Computed values

Formula; Symmetry; Case; experimental value; Theory; Remark; Result
Cr3CP; Cmcm; -; -; r2SCAN meta-GGA; -; V/N 11.4 Å^3/atom
Zr3O5(SO4); P-3; -; volume = 13.59 Å³/atom (diffraction); r2SCAN meta-GGA; -; V/N 13.9 Å^3/atom
YAlWO6; P312; -; -; r2SCAN meta-GGA; -; "electron Fröhlich coupling constant α 3.15; binding energy of the large electron polaron 240.1 meV; Fröhlich α_h 4.49; large hole polaron binding energy 356.4 meV; high-frequency dielectric constant ε_∞ used in the polaron model 4.17; static dielectric constant ε_0 in the Fröhlich polaron model 22.6"
Mg(OH)2; Cmc21; -; -; r²SCAN+rVV10; -; magnetization M 0.00 μB/atom
CrVF5; C2/c; -; -; PBE+U; -; mass per unit volume 3.30 g/cc
Re2MnNiSi2; Ama2; -; -; r2SCAN meta-GGA; -; magnetization M 0.00 μB/atom
Sr3Ca5Ni; P3m1; -; -; GGA-PBE; -; E_f -0.02 eV atom⁻¹
SrB12; Fm-3m; -; -; GGA-PBE; -; V/N 8.5 Å^3/atom
KI; Fm-3m; -; volume = 43.78 Å³/atom (diffraction); r2SCAN meta-GGA; -; V/N 44.6 Å^3/atom
Pb2HgCl6; P-62m; -; -; HSE06 hybrid DFT; -; theoretical band-gap energy 3.25 eV
Pb2GaTaO6; Fm-3m; -; -; DD-r²SCANH with spin-orbit coupling; -; energy by which the lowest direct gap exceeds the band gap with the DD-r2SCANH functional 0.00 eV
Lu2HfO5; Cmcm; -; -; r2SCAN meta-GGA; -; theoretical band-gap energy 4.48 eV
NbS4; C2/c; -; -; HSEsol; -; V/N 23.8 Å^3/atom
Be2ScF7; C2/m; -; -; r2SCAN meta-GGA; -; V/N 16.7 Å^3/atom
K2Si2O5; I213; -; K2Si2O5 (Cc): volume = 15.15 Å³/atom (150 K, diffraction); r2SCAN meta-GGA; -; V/N 16.2 Å^3/atom
Li3TlHgSe3; P2221; -; -; HSE06 hybrid DFT; -; theoretical minimum vertical gap between the valence and conduction bands 1.78 eV
Tl2Cu2HfSe4; C2/m; -; -; r²SCAN+rVV10; -; E_f -0.76 eV atom⁻¹
NbTeIBr2; P2/c; -; -; r²SCAN+rVV10; -; E_f -0.79 eV atom⁻¹
double perovskite Sr2InTaO6; -; -; -; r2SCAN meta-GGA; -; electronic part of the relative permittivity at the r²SCAN level 4.12
ErCuGe; P63mc; -; -; r2SCAN meta-GGA; 4f levels left out; theoretical band-gap energy 0.00 eV
CsAgTe; Cmcm; -; -; HSEsol; -; "theoretical minimum vertical gap between the valence and conduction bands 2.80 eV; mass per unit volume 4.93 g/cc; E_hull (compound itself excluded from the hull) 79 meV/atom"
Li4Mn2N2S; I4/mmm; -; -; r²SCAN+rVV10; -; "max. atomic moment 3.50 Bohr magnetons; saturation magnetization 0.00 T; magnetic energy difference ΔE = E_other − E_FM (lowest-energy other order) -984 meV per magnetic atom"
Fe2AlB2; Cmmm; double counting: fixed, kelvin: 600; Fe2AlB2 (Cmmm): band gap = 0 eV (metallic, no gap); PBEsol+DMFT at 600 K with a fixed double counting, paramagnetic; -; "theoretical paramagnetic-phase band gap from dynamical mean-field theory 0.0 eV; mass enhancement m*/m from DFT+DMFT 2.3; DMFT Sommerfeld coefficient per mole of formula units 27.6 mJ/(mol K²); DMFT long-time local moment along one axis in the paramagnetic state, maximum over sites 0.7 Bohr magnetons; largest unscreened (instantaneous) local moment along one axis within DMFT 1.80 Bohr magnetons"
LiLuOF2; Pbcm; -; -; r2SCAN meta-GGA; -; magnetization M 0.00 μB/atom